Calculated properties

With HSE06 with independent particles, at long wavelengths, we obtain for rhombohedral CsClF2 (R-3m, No. 166) (wavelength: 193) an independent-particle refractive index n(λ → ∞) from the HSE06 band structure of 1.64 and a long-wavelength birefringence in the independent-particle approximation with HSE06 bands of 0.376.
With HSE, we obtain for orthorhombic HfSnO4 (hafnium tin oxide) (Pmmm, No. 47) a lattice thermal conductivity κ_a at room temperature (Boltzmann transport, HSE06 hybrid functional) of 23.93 W/(m K), a b-axis lattice thermal conductivity at room temperature (HSE06, phonon BTE) of 21.25 W/(m K), a HSE06 lattice thermal conductivity κ_lat in the c direction at room temperature from the phonon Boltzmann equation of 39.37 W/(m K), a mean free path above which phonons carry half of the heat at room temperature (Boltzmann transport, HSE06) of 56.4 nm, an isotropic average of κ_l at room temperature in the absence of isotopic disorder (HSE06 Boltzmann transport calculation) of 28.77 W/(m K) and a relative contribution of four-phonon processes to the scattering of heat-carrying modes at room temperature, from the Boltzmann transport equation with HSE06 of 4.2 %.
With r²SCAN, we obtain for the orthorhombic Ca-Au-Zn compound Ca2Au5Zn5 (120) surface (Pmmm, No. 47) a γ_surf of 0.9 J m-2.
Calculations on tetragonal BeAl2Se4 (beryllium aluminum selenide) (I-4, No. 82) with DD-r2SCANH with spin-orbit coupling yield a bandgap difference (lowest direct − fundamental, DD-r2SCANH) of 0.00 eV.
Experimentally, PtO2 (Pa-3) has a bulk modulus of 314 GPa. Calculations on rhombohedral platinum dioxide (R-3m, No. 166) with r2SCAN+D4 yield a K_0 of 86 GPa.
Calculations on cubic Lu2ZnS4 (lutetium zinc sulfide) (Fd-3m, No. 227) with G0W0 with the Wannier-Mott model (from r2SCAN) yield a lowest direct excitonic transition energy from G₀W₀ and the Bethe–Salpeter equation of 2.09 eV.
With GGA-PBEsol, we obtain for Hf4Ta5C6 (Cm) an elastic shear modulus of 157 GPa and a Young modulus of 388 GPa.
With r2SCAN+rVV10, we obtain for tetragonal Bi2Sb (bismuth antimonide) (I4/mmm, No. 139) a net magnetic moment μ of 0.0 Bohr magnetons per atom.